zinc gallate spinel by LDA => theoretical band-gap energy 2.52 eV
monoclinic Al3 In5 P8 (space group Cm), on the lattice of In5Al3As8 by r²SCAN => theoretical band-gap energy 1.18 eV
monoclinic Au1 Br4 Tl1 (space group C2/m), -0.75% biaxial strain in the (010) plane by rVV10 => theoretical band-gap energy 0.57 eV
tetragonal Ga1 P1 Ru2 (space group P4/mmm), on the lattice of Ru2AlP by PBEsol => theoretical band-gap energy 0.00 eV
monoclinic O16 Ta1 V3 Zn6 (space group Cm) by HSE06 => theoretical band-gap energy 4.68 eV
SrRh2Sn2 (space group I4/mmm) by HSE06 => theoretical band-gap energy 0.00 eV
tetragonal Ge1 Si1 Ta2 Ti2 (space group P4mm), on the lattice of Ta2V2GeSi by HSE06 => theoretical band-gap energy 0.00 eV
rhombohedral Al2 As1 In2 N3 (space group R3m) by PBEsol => theoretical band-gap energy 0.00 eV
B2 PdCu (space group Pm-3m), -1.5% biaxial strain in the (111) plane by SCAN => theoretical band-gap energy 0.00 eV [experiment: unstrained PdCu (Pm-3m): band gap 0 eV (metallic, no gap)]
trigonal As1 In4 N3 (space group P3m1) by BEEF-vdW => theoretical band-gap energy 0.00 eV
TiCrNiAl (space group F-43m) by HSE03 (remark: doubtful: the gap is so narrow that the bands may be crossed or inverted) => theoretical band-gap energy 0.06 eV
chalcopyrite magnesium silicon phosphide, +1.5% shear strain between [100] and [001] by TASK => theoretical band-gap energy 2.14 eV [experiment: unstrained MgSiP2 (chalcopyrite, I-42d): band gap 2.34 eV (UV-vis-NIR transmittance)]
rhombohedral Au1 Sb1 Sn2 (space group R3m) by PBEsol => theoretical band-gap energy 0.00 eV
zinc-blende aluminum phosphide (space group F-43m), +2% uniaxial strain along [110], other dimensions held by AM05 => theoretical band-gap energy 1.45 eV [experiment: unstrained AlP (F-43m): band gap 2.45 eV (300 K, indirect absorption edge)]
tetragonal Ge1 S4 Tl2 Zn1 (space group I-42m) by TPSSh => theoretical band-gap energy 1.32 eV
SrCuP (space group P63/mmc) by HSEsol (remark: doubtful) => theoretical band-gap energy 0.54 eV
kesterite CZTS, +2.4% biaxial strain in the (001) plane by vdW-DF3-opt1 => theoretical band-gap energy 0.00 eV
tetragonal Ge3 Rh1 Sr1 (space group I4mm) by PBEsol+DMFT => theoretical band-gap energy 0.00 eV
Sc2InAlN4 (space group R3m) by TASK => theoretical band-gap energy 1.81 eV
rhombohedral Al5 As2 P3 (space group R3m), -0.75% biaxial strain in the (0001) plane by HSE06 => theoretical band-gap energy 1.87 eV
monoclinic Br2 Cl1 I3 Rb2 Zr1 (space group Cm), +1% uniaxial strain along [001] by r²SCAN => theoretical band-gap energy 2.27 eV
trigonal Al4 N1 P2 Sb1 (space group P3m1) by r²SCAN => theoretical band-gap energy 0.00 eV
monoclinic In1 S3 Sb1 (space group C2/m), -0.5% biaxial strain in the (100) plane by DD-RSH-CAM => theoretical band-gap energy 1.79 eV
hexagonal Ag3 Si2 Sr1 (space group P6/mmm) by HISS => theoretical band-gap energy 0.00 eV